compound	symmetry	method	formation energy per atom [eV atom⁻¹]	measured
sodium metathioborate	#167	r2SCAN+rVV10	-0.9	-
calcium aluminum antimonide Ca3AlSb3	#62	r²SCAN	-1.0	-
copper gallium tin selenide CuGaSnSe4	#82	r2SCAN+rVV10	-0.5	-
orthorhombic perovskite SRO	-	r²SCAN	-2.1	-
K3CoBr5	Pnma	r2SCAN+U+rVV10	-1.5	-
strontium copper tin oxide SrCu3Sn4O12	#204	r2SCANh	-1.7	-
Cu2Al2SeS3	C2	r²SCAN	-0.9	-
Er2O2S	P-3m1	HSE	-3.4	-
langasite-type CTGS	-	r²SCAN	-2.9	-
magnesium zirconium oxide MgZr4O9	#12	r²SCAN	-3.6	-
Na2Sn2Se3	I213	r2SCAN+rVV10	-0.8	-
titanium tin nitride Ti3SnN	#123	GGA-PBEsol	-1.0	-
ferroferric oxide	#74	r2SCAN+U	-1.6	Fe3O4 (magnetite, α, Fd-3m): formation enthalpy -1118.4 kJ/mol, or -1.6559 eV/atom (298 K)
niobium vanadium silicide NbVSi4	#3	r²SCAN	-0.5	-
Sr-Mg-Bi compound SrMg5Bi4	#164	r2SCAN+rVV10	-0.5	-
Lu-Ru compound Lu2Ru	#140	r²SCAN	-0.4	-
Gd-Th-Bi compound GdThBi2	#166	r²SCAN	-0.9	-
Ca-Sn compound Ca3Sn	#221	r²SCAN	-0.5	-
LaMn2P2	I4/mmm	r²SCAN	-1.1	-
Pb4SeS3	R-3m	r2SCAN+rVV10	-0.7	-
potassium lithium sulfide KLiS	#129	r2SCAN+rVV10	-1.4	-
As2TeS2	#12	r2SCAN+rVV10	-0.1	-
Cs2Pt3Se4	Fmmm	HSE	-0.9	-
thallium thulium telluride TlTmTe2	#166	HSEsol	-1.2	-
lithium magnesium arsenide LiMgAs	#129	r2SCAN+rVV10	-0.8	-
titanium germanide Ti6Ge5	#72	LDA	-0.8	formation enthalpy -771.1 kJ/mol (powder, 298 K, Knudsen effusion mass spectrometry)
iron vanadium sulfide FeV2S4	#12	r²SCAN	-1.0	-
calcium copper zinc phosphide Ca2CuZn2P3	#194	r2SCAN+rVV10	-0.9	-
CoNi5	P4/mmm	r²SCAN	0.0	-
calcium niobium oxide Ca2NbO4	#55	r²SCAN	-3.1	-
CuGe2P3	Cc	r²SCAN	-0.1	-
β-K2SO4-type cesium selenate	-	r²SCAN	-1.6	formation enthalpy -1138.7 kJ/mol, or -1.686 eV/atom (single crystal, 298.15 K, solution calorimetry)